formula, symmetry, case, method, remark, calculated smallest direct gap [eV], experimental value
B1 SrTe, -, "(001) in-plane biaxial strain of +3%, no out-of-plane cell relaxation", DFT (PBEsol), -, 2.385, unstrained SrTe (Fm-3m): smallest direct gap 3.6 eV (optical spectroscopy)
AgNbN2, R-3m, on the lattice of NaNbN2, PBE0@PBE, -, 2.874, -
monoclinic Pb4SSeTe2, Pm, under 0.5 GPa pressure, hybrid DFT (HSE06), -, 1.179, -
orthorhombic LuSc2N3, Immm, under uniaxial strain of +2.4% in the [001] direction, hybrid DFT (HSE06), -, 1.729, -
Cd2As3I, C2/c, +3% biaxial strain in the (001) plane, r2SCAN+D3(BJ)-ATM, -, 1.289, -
Al3As2Sb, P3m1, -0.75% uniaxial strain along [0001], DFT (PBEsol), -, 0.684, -
monoclinic ScInGa2N4, Pm, -, hybrid DFT (HSE06), -, 2.513, -
hexagonal InAlO3, P63/mmc, in the InGaO3 lattice, hybrid DFT (HSE06), -, 3.534, -
cubic BaTiO3, Pm-3m, in the PbTiO3 lattice, GLLB-SC, -, 3.920, "unstrained BaTiO3 (Pm-3m): band gap 3.41 eV (thermal gap from high-temperature equilibrium conductivity (above 600 C), conductivity minimum vs PO2)"
HfSnO4, Cmmm, -, hybrid DFT (HSE06), -, 3.839, -
A-type Y2O3, P-3m1, -, PBE0@PBE, -, 6.916, Y2O3 (Ia-3): band gap 5.6 eV (approximate value)
orthorhombic tridymite (SiO2), C2221, under uniaxial strain of +1.5% in the [100] direction, HSE06@PBE, -, 7.322, "unstrained SiO2 (P42/mnm): optical gap 8.75 eV (single crystal, 290 K, optical absorption threshold)"
trigonal In6SbAs5, P3m1, -, B3LYP, "doubtful: the run may have ended in a false, metastable or unconverged electronic or spin state", 0.553, -
monoclinic SnSiO4, P21, under 3 GPa pressure, HSE06@PBE, -, 4.186, -
hexagonal KHgCO3F, P-6m2, -, r2SCAN+rVV10, -, 0.850, -
monoclinic SnSi5C6, C2, "(100) in-plane biaxial strain of +2.4%, no out-of-plane cell relaxation", HSE06@PBE, -, 2.302, -
SrC2-II, C2/c, under uniaxial strain of -1% in the [001] direction, PBE0@PBE, -, 4.651, -
monoclinic GeSi3O8, C2, "uniaxial strain ∥ [010]: +1.6%, transverse dimensions constant", DFT (r2SCAN), -, 5.531, -
monoclinic Cd2SSe, Cm, -, vdW-DF-C09, -, 0.833, -
rhombohedral Al4P2AsSb, R3m, -, DFT (PBE), -, 0.571, -
Pb2TiHfO6, P4/mmm, -, GLLB-SC, -, 3.228, -
cubic Li2O, Fm-3m, -0.8% biaxial strain parallel to (111), GW (G0W0 from PBE), -, 7.934, -
h-BN, -, shear strain of +3.38% between the [1-100] and [11-20] directions, GW (G0W0 from PBE), -, 5.094, "BN (hexagonal (layered), P63/mmc): smallest direct gap 6.42 eV (film, 300 K, photocurrent excitation spectroscopy)"
tetragonal Ge3ZrTi2O9, P4/mmm, -, DFT (r2SCAN), -, 1.599, -